## Ba2CuTeO6 [C2/m]
PBEsol, harmonic, on the crystal relaxed again in that results
remark: without LO-TO splitting
highest phonon wavenumber at q = 0 (without LO–TO splitting): 654 cm⁻¹

## pyrochlore neodymium zirconate
r2SCAN+rVV10 results
remark: without LO-TO splitting
highest phonon wavenumber at q = 0 (without LO–TO splitting): 758 cm⁻¹

## tetragonal potassium bifluoride
MS2 results
remark: without LO-TO splitting
highest phonon wavenumber at q = 0 (without LO–TO splitting): 1270 cm⁻¹
experiment: highest zone-centre phonon = 1450 cm⁻¹ (infrared absorption between 90 and 293 K)

## B3 aluminum phosphide
r2SCAN+rVV10 results
remark: without LO-TO splitting
highest phonon wavenumber at q = 0 (without LO–TO splitting): 442 cm⁻¹
experiment: zone-centre TO phonon = 54.62 meV (zincblende, 300 K)

## rock-salt AgF [Fm-3m]
B3LYP results
remark: without LO-TO splitting
highest phonon wavenumber at q = 0 (without LO–TO splitting): 148 cm⁻¹
experiment: zone-centre TO phonon = 5.1 THz (NaCl structure)

## tetragonal strontium tungstate
revTPSS results
remark: without LO-TO splitting
highest phonon wavenumber at q = 0 (without LO–TO splitting): 914 cm⁻¹
experiment: highest zone-centre phonon = 921 cm⁻¹ (room-temperature Raman scattering)

## Ta4AlC3 [P63/mmc]
BLYP results
remark: without LO-TO splitting
highest phonon wavenumber at q = 0 (without LO–TO splitting): 638 cm⁻¹
experiment: highest zone-centre phonon = 685 cm⁻¹ (α, highest Raman-active mode, E1g, Raman spectroscopy)

## chalcostibite CuSbS2 [Pnma]
rVV10 results
remark: without LO-TO splitting
highest phonon wavenumber at q = 0 (without LO–TO splitting): 316 cm⁻¹
experiment: CuSbS2 (chalcostibite, Pnma): highest zone-centre phonon = 335 cm⁻¹ (film, Raman)

## rutile zinc fluoride [P4₂/mnm]
r2SCAN+D3 results
remark: without LO-TO splitting
highest phonon wavenumber at q = 0 (without LO–TO splitting): 528 cm⁻¹
experiment: highest zone-centre phonon = 522 cm⁻¹ (rutile, single crystal, B2g, Raman)

## Mg₃Al₂Si₃O₁₂ [Ia3̄d]
vdW-DF-cx results
remark: without LO-TO splitting
highest phonon wavenumber at q = 0 (without LO–TO splitting): 1036 cm⁻¹

## cesium tin(IV) iodide double perovskite
PET-OMat, harmonic, on a structure that the potential relaxed and DFT didn't results
remark: without LO-TO splitting
highest phonon wavenumber at q = 0 (without LO–TO splitting): 147 cm⁻¹

## rock-salt magnesium sulfide
r2SCAN results
remark: without LO-TO splitting
highest phonon wavenumber at q = 0 (without LO–TO splitting): 236 cm⁻¹
experiment: highest zone-centre phonon = 240 cm⁻¹ (infrared spectroscopy)

## rock-salt lead selenide
vdW-DF3-opt2 results
remark: without LO-TO splitting
highest phonon wavenumber at q = 0 (without LO–TO splitting): 50 cm⁻¹
experiment: zone-centre TO phonon = 44 cm⁻¹ (NaCl type, 77 K)

## rock-salt europium telluride
RPBE results
remark: without LO-TO splitting
highest phonon wavenumber at q = 0 (without LO–TO splitting): 98 cm⁻¹
experiment: EuTe (Fm-3m): highest zone-centre phonon = 109.5 cm⁻¹ (film, 5 K, far-infrared transmission)

## Sn₄As₃ [R3̄m]
PBE+D3 results
remark: without LO-TO splitting
highest phonon wavenumber at q = 0 (without LO–TO splitting): 167 cm⁻¹
experiment: Sn4As3 (R3m): highest zone-centre phonon = 178 cm⁻¹ (single crystal, polarized Raman)

## 1T-zirconium disulfide
rev-vdW-DF2 results
remark: without LO-TO splitting
highest phonon wavenumber at q = 0 (without LO–TO splitting): 320 cm⁻¹
experiment: highest zone-centre phonon = 332.7 cm⁻¹ (1T trigonal (phase I), powder, Raman scattering)